DFT results

At the rVV10 level, NbRbH6 in Pmmm (at 2.5 gigapascals) shows a mean atomic volume of 11 Å^3/atom.

At the r²SCAN level, CaGe4O9 in C2 (biaxial ε_∥ = +0.5%, (010) plane) shows an E_strained − E_unstrained of 0.333 meV per atom and a mean in-plane normal stress in the tension-positive convention of 1.190 GPa.

According to PBEsol, Al2Ga2Sc in I4/mmm (remark: without LO-TO splitting) has an ω_max(Γ) of 329 1/cm.

At the r²SCAN level, AgYSe2 in C2/m (+3% biaxial strain parallel to (100), zero out-of-plane strain) shows an electron effective mass of 0.27 m0.

At the optB88-vdW level, Ni2WSi3 in Pmc21 (biaxial ε_∥ = -1.5%, (100) plane) shows a density of states N(E) averaged over approximately E_F ± 0.4 eV of 0.234 states/eV per atom.

At the SevenNet-0 (machine-learned potential) level, AlNiRhMn in Pmmm (remark: doubtful: it relaxed to a cell whose proportions differ from the given one's by over 8%) shows a lowest zone-center optical phonon frequency (negative if imaginary) of 108.2 1/cm.

At the PBEsol level, Ni2PtCo3FeMn in P2/m (biaxial ε_∥ = +1.2%, (001) plane) shows a magnetic moment per atom of 1.5 Bohr magnetons per atom.

According to HSE06, RuTiSi in P-62m has a density of states N(E) averaged over approximately E_F ± 0.2 eV of 0.377 states/eV per atom.

At the r²SCAN level, Al3Ga5PSb7 in Pmm2 shows a mean atomic volume of 28 Å^3/atom.

According to r²SCAN, AlAu in P213 has a mean atomic volume of 17 Å^3/atom.

According to LDA, CrTi2N3 in I4/mmm (biaxial ε_∥ = -1.5%, (001) plane) has a magnetic moment per atom of 0.3 Bohr magnetons per atom.

At the TASK level, M-type GdTaO4 in C2/c shows a magnetic moment per atom of 1.2 Bohr magnetons per atom. In the lab, GdTaO4 (C2/c) shows a saturation moment per atom of 1.147 μB (powder, saturating magnetisation at 2 K and 9 T).

At the M06-SX level, IrBaK2O4 in I-4m2 (biaxial ε_∥ = -2%, (001) plane) shows a calculated energy band gap of 2.9 eV.

According to SCAN+rVV10, Co2Ag3Al3 in P4/mmm (at 7.5 GPa) has a calculated energy band gap of 0.0 eV.

According to PBEsol, SnAlCuSc in Pmmm has a S-wave velocity of the polycrystalline material of 3.095 km/s and an elastic-constant Debye temperature T_D of 394.4 K.

At the MS1 level, NiTiSi4 in F222 (remark: doubtful: it includes the strain energy of another functional's geometry) shows a formation energy from the elements of 0.0 eV per atom.

According to vdW-DF3-opt1, PbBaNCl in Pmm2 has a density of states N(E) averaged over approximately E_F ± 0.2 eV of 0.272 states/eV per atom and a ⟨v_F⟩ of 3.956 10⁵ m/s.

According to MACE-MPA-0 (machine-learned potential), Ni5Co2Ru2 in C2/m has a formation energy from the elements of 0.1 eV per atom.

At the HSE06+D3 level, Ne in Im-3m (+2% biaxial strain in the (001) plane) (remark: doubtful: two programs disagree under rVV10) shows a mean atomic volume of 18 Å^3/atom.

According to PET-OMAD-S+D3(BJ) (machine-learned potential), C4H6Cl10Si4 in P-1 (remark: without LO-TO splitting) has an ω_max(Γ) of 2986 1/cm.

According to rev-vdW-DF2, SnGeS3 in P-31m has a formation energy from the elements of -0.4 eV per atom.

According to MACE-MPA-0 (machine-learned potential), NiCo2IrGe4 in Pm has a formation energy from the elements of -0.3 eV per atom.

According to HSE06, U3O8 in Cmmm (biaxial ε_∥ = +0.75%, (010) plane) has a mean atomic volume of 15 Å^3/atom. Measurements on unstrained U3O8 (C222) find a volume of 15.08 Å³/atom (diffraction).

At the HSE06+D3 level, C8H6N2O2S4 in P-1 shows a cell parameter a of 4.820 Å, a b of 5.542 Å, a lattice constant c of 10.79 Å, a ρ of 1.719 g/cc, a mean nearest-neighbor separation of 1.292 Å and a minimum first-shell distance around S of 1.629 Å. As measured, it has a = 4.733, b = 5.627, c = 10.879 Å (single crystal, 298 K, single-crystal X-ray diffraction, on the paper's own axes).

At the vdW-DF level, Ni3CoSi8 in Cmmm (+2.25% biaxial strain parallel to (010), zero out-of-plane strain) shows a density of states N(E) averaged over approximately E_F ± 0.4 eV of 0.282 states/eV per atom, an E_strained − E_unstrained of 11.26 meV per atom and a mean in-plane normal stress in the tension-positive convention of 5.252 GPa.

According to r²SCAN, CdSiAsP in I212121 has a cell parameter a of 5.764 Å, a b of 5.846 Å, a lattice constant c of 10.71 Å, a ρ of 4.534 g/cc and a mean nearest-neighbor separation of 2.368 Å.

At the vdW-DF3-opt1 level, CsCN in Pmmn (remark: doubtful) shows a hole effective mass (harmonic mean over directions) of 1.912 m0.

According to MACE-MPA-0 (machine-learned potential), Ti5Sb in Cmmm (remark: doubtful: it relaxed to a cell whose proportions differ from the given one's by over 8%; without LO-TO splitting) has an ω_max(Γ) of 209 1/cm.

According to r²SCAN, BiSn4In4Sb3 in Cm has a ρ of 7.004 g/cc and a mean nearest-neighbor separation of 3.032 Å.

According to TPSS, Ga2Co2RhIrHf2 in P-4m2 has a magnetic moment per atom of 0.3 Bohr magnetons per atom.

According to r2SCAN+rVV10, WVNbTaTe8 in Cm (biaxial ε_∥ = +3%, (100) plane) has a mean atomic volume of 27 Å^3/atom.

At the HSE06 level, AuAgK2O2 in C2/m shows a formation energy from the elements of -0.8 eV per atom.